DFT results

| Crystal | Space group | System | Method | Remark | Highest-frequency Γ mode without LO–TO splitting [1/cm] | experimental value |
|---|---|---|---|---|---|---|
| Cd6Zn intermetallic | R-3 | - | HSE12s | without LO-TO splitting | 132 | - |
| CsSrSb | P63/mmc | - | MACE-MPA-0 (machine-learned potential) | without LO-TO splitting | 102 | - |
| MgRaSbH | P3m1 | - | PET-MAD-S 1.6 (machine-learned potential) | without LO-TO splitting | 1029 | - |
| calcium titanium oxide CaTi2O5 | P-1 | - | rigid-ion Morse (force field) | without LO-TO splitting | 863 | - |
| Ag3SO4F | P-43m | - | PBEsol | without LO-TO splitting | 996 | - |
| Ag3POTe3 | Cm | - | MACE-MPA-0 (machine-learned potential) | without LO-TO splitting | 930 | - |
| Mn14CrCo intermetallic | P4/mmm | - | MEAM (force field) | without LO-TO splitting | 235 | - |
| BaBiS3 | P-1 | - | MACE-MPA-0 (machine-learned potential) | without LO-TO splitting | 421 | - |
| zinc-blende HgSe | - | with the lattice vectors of CdSe | PBEsol | without LO-TO splitting | 134 | unstrained HgSe (F-43m): highest zone-centre phonon = 133 cm⁻¹ (90 K, Raman scattering) |
| yttrium palladium germanide YPd2Ge2 | P4/nmm | - | PET-OMat-S (machine-learned potential) | without LO-TO splitting | 245 | - |
| magnesium cerium platinum phosphide MgCePt2P2 | P-3m1 | - | PET-OMat-S (machine-learned potential) | without LO-TO splitting | 298 | - |
| potassium zirconium oxide K2Zr2O5 | C2/m | - | MACE-MPA-0 (machine-learned potential) | without LO-TO splitting | 783 | - |